compound, symmetry, system, functional, calculated band gap E_g [eV], experimental value
NiAs-type CrSb, -, started as Pnma, AM05, 0.00, "band gap = 0 eV (a metal, no gap)"
VTaO4, P-4m2, -, MS2, 0.85, -